Computed values

Si₃CSn₂ [Imm2, #44]
functional: PET-OMAD-S (machine-learned potential)
volume: 20 Å³ per atom

rock salt tin(II) telluride
functional: DFT (LDA)
volume: 31 Å³ per atom
expt.: volume 31.55 Å³/atom (diffraction)

BiSbTe₃ [R3m, #160]
functional: PBE+D3(BJ)
volume: 32 Å³ per atom

Y₂InGaAl₂N₆ [P1, #1]
functional: DFT (PBE)
volume: 14 Å³ per atom

In3Al2As5 [Imm2]
functional: DFT (PBE)
volume: 27 Å³ per atom

ZrNiGe2 [Pmn21]
functional: PET-OMat-S (machine-learned potential)
volume: 17 Å³ per atom

cubic CsPbF3 [Pm-3m]
functional: DFT (PBEsol)
volume: 22 Å³ per atom
expt.: volume 22.12 Å³/atom (diffraction)

NbFeZn₂ [P4/mmm, #123]
functional: MACE-MPA-0 (machine-learned potential)
volume: 15 Å³ per atom